Simulation summary

β-Be(OH)2 was studied in DFT-HSE06, where its calculated energy gap equals 7.28 eV.
Within DFT-r2SCAN, the (101) face of orthorhombic CaRh2B2 [Fddd] is found to have an E_surf of 1.63 J m⁻².
Within DFT-PBEsol, antiperovskite Ho3SnC is found to have a mass density of 9.42 g/cm3 and an electronic density of states at the Fermi level N(E_F) of 0.39 per eV per atom.
CaCuBi [P63/mmc] was studied in r²SCAN+rVV10, where its volume per atom equals 24.4 Å^3/atom.
Within DFT-r2SCAN, the (01-12) face of rhombohedral LaAuO2 [R-3m] is found to have an E_surf of 0.57 J m⁻².
CuGaO2 with 5% CuAlO2, doped with 10^17.7 cm⁻³ Ca, grown at 650 °C with anion share 0.5 and copper share 0.6 and 10^0 bar of hydrogen, annealed at 500 °C was studied in our DFT code (r²SCAN) (remark: hydrogen from H2 or its compound with the anion, whichever gives it the lower chemical potential), where its log₁₀ of the valence-band hole concentration in cm⁻³ equals 18.66.
Within DFT-r2SCAN, orthorhombic Na3AgO2 [Ibam] is found to have a mass density of 4.00 g/cm3, an E_hull (compound itself excluded from the hull) of -32 meV atom⁻¹ and a cohesive energy (E_coh) of 3.13 eV per atom.
rhombohedral CsAsO3 [R-3] was studied in DD-RSH-CAM, where its calculated band gap energy E_g from DD-RSH-CAM equals 6.45 eV.
Within DFT-r2SCAN, Na3MgH5 [P4/mbm] is found to have an optical dielectric constant calculated with r2SCAN of 3.06.
Within r²SCAN+rVV10, tetragonal Cs2KH3 [P4/mmm] is found to have a mass density of 3.52 g/cm3 and a cohesive energy (E_coh) of 1.85 eV per atom.
Within VASP (PBE), WC on 2 nm HfO2 and 0.4 nm SiO2, cap plane with 1 Sc, oxygen plane with 3 N is found to have a threshold voltage V_th of 0.338 V, a log10 gate leakage of -3.18 A/cm², a sheet carrier concentration in the channel of 6.98 10¹²/cm² and a gate effective work function of 4.53 eV.
HfN/HfO2/SiO2 (t_HfO2 = 2.1 nm, t_SiO2 = 0.5 nm, O plane with 3 C) was studied in our DFT code (LDA), where its threshold voltage V_th equals 0.292 V, its log10 gate leakage equals -4.03 A/cm², its sheet carrier concentration in the channel equals 7.01 10¹²/cm², its gate effective work function equals 4.49 eV and its work per unit area to separate the interface into two free surfaces equals 9.59 J m⁻².
Within DFT-r2SCAN, cubic CaYAu [F-43m] is found to have a net spin moment of 0.00 μB/atom.
α-LiGaO2 [R-3m] was studied in DD-r²SCANH with spin-orbit coupling, where its calculated energy gap equals 7.60 eV. Experiment gives LiGaO2 (Pna21) an optical gap of 5.6 eV (at an unstated temperature, on a sample made by ion exchange).
Within PBE, with faces that PET-OMat relaxed and DFT didn't, SrScGe [I4/mmm] is found to have a formation energy of a 5 nm nanoparticle (slabs relaxed with an MLIP only) of -0.476 eV per atom.
Within DFT-r2SCAN, orthorhombic IrPS [Pca21] is found to have a G-modulus of 137 GPa and a Young modulus of 335 GPa.
Within r²SCAN+rVV10, sulvanite-type Cu3VTe4 [P-43m] is found to have a net spin moment of 0.00 μB/atom.
Within r²SCAN+D4, orthorhombic ThZrIr2Sb2 [Pmn21] is found to have a net spin moment of 0.00 μB/atom.
Within r²SCAN+rVV10, trigonal KSn2H [P3m1] is found to have a formation energy from the elements of -0.21 eV per atom.
The (103) face of tetragonal HoPd2Si2 [I4/mmm] was studied in DFT-r2SCAN, where its workfunction equals 4.17 eV.
FeCoAs [P-62m] was studied in DFT-r2SCAN, where its volume per atom equals 12.5 Å^3/atom.
Within DFT-r2SCAN, triclinic Rb10Cd2O7 [P-1] is found to have a mass density of 4.07 g/cm3, an E_hull (compound itself excluded from the hull) of 33 meV atom⁻¹ and a cohesive energy (E_coh) of 2.71 eV per atom.
Within RPBE, the (11-20) surface of CeNiSi [P63/mmc] (remark: on (11−20), nearest to Si) is found to have an E_ads(dissociated N2, adjacent fragments, RPBE) of -2.26 eV.
Within r²SCAN+rVV10, orthorhombic TcO3F [Cmc21] is found to have a volume per atom of 14.9 Å^3/atom. When TcO3F (P21/c) is measured, the volume is 13.40 Å³/atom (158 K, diffraction).